Calculated properties

At the RPA@r2SCAN level, V$_{2}$Si (space group I4/mmm) shows a formation energy of -0.4 eV/atom.
According to hybrid DFT (HSE06), CaMgPH (space group R-3m) (+2% biaxial strain in the (0001) plane) has a lattice constant a of 4.280 Å, a lattice constant c of 28.81 Å, a density of 2.101 g/cm³, a mean distance to the nearest neighbour of 2.281 Å, a shortest distance from P to its first shell of neighbours of 2.556 Å and a longest distance from P to its first shell of neighbours of 2.556 Å.
According to DFT (LDA), AuLi$_{2}$Sb (space group F$\bar{4}$3m) (uniaxial [110] strain of +1.5%) has a volume of 17 Å³/atom. Experimentally, unstrained AuLi2Sb (F-43m) has a volume of 16.71 Å³/atom (diffraction).
At the SevenNet-l3i5 (machine-learned potential) level, ScTiCu4In2 (space group P4/mmm) (P4/mmm order with 100% unlike pairs) shows a volume of 16 Å³/atom.
At the hybrid DFT (HSE06) level, AlLaS$_{3}$ (space group R$\bar{3}$c) (remark: doubtful: the cell is unstable against strain in DFT) shows a bulk modulus of 89 GPa.
At the PBEsol+D3(BJ) level, ordered Mg$_{0.25}$Cd$_{0.75}$O (space group Cmmm) (atomic ordering with Immm symmetry) (remark: doubtful: it includes the strain energy of another functional's geometry) shows an energy relative to the Cmmm order of -0.006 meV/atom.
At the DFT (r2SCAN) level, ordered MoReS$_{2.5}$Te$_{0.5}$Se (space group Pm) shows a density of states within about 0.4 eV of the Fermi level of 0.420 states/eV per atom.
According to rVV10, C$_{14}$H$_{18}$Au$_{2}$Cl$_{4}$N$_{2}$ (space group C2/m) ((001)-plane biaxial strain: +1.5%) has a volume of 11 Å³/atom. When unstrained C14H18Au2Cl4N2 (C2/m) is measured, the volume is 11.88 Å³/atom (298 K, diffraction).
According to DFT (r2SCAN), Cu$_{5}$Pt$_{2}$Al (space group C2/m) has a density of states within about 0.2 eV of the Fermi level of 0.303 states/eV per atom.
According to rVV10, C$_{3}$H$_{5}$I$_{5}$NNb (space group Pna2$_{1}$) has a volume of 23 Å³/atom.
At the SevenNet-l3i5+D3(BJ) (machine-learned potential) level, Y$_{2}$Sr$_{2}$O$_{5}$ (space group P4/mmm) (remark: without LO-TO splitting) shows a highest zone-center phonon of 686 cm-1.
At the hybrid DFT (HSE06) level, CdSbSe$_{2}$Cl (space group C2/m) shows a volume of 28 Å³/atom.
At the PBEsol+D3(BJ)-ATM level, AlHg$_{7}$ (space group Fm$\bar{3}$m) shows a density of states within about 0.2 eV of the Fermi level of 0.301 states/eV per atom.
According to DFT-PBEsol, CuBiO2 (space group Immm) has a volume of 16 Å³/atom.
According to PET-OMAD-S (machine-learned potential), Ta3Zr2Fe2 (space group C2/m) (+2.4% biaxial strain in the (001) plane) has an energy relative to the unstrained cell of 10.03 meV/atom and a mean in-plane stress, positive in tension of 3.898 GPa.
According to SevenNet-0 (machine-learned potential), SnW$_{2}$Te$_{4}$Se$_{2}$ (space group P3m1) (remark: doubtful: it includes the strain energy of another functional's geometry) has a formation energy of -0.2 eV/atom.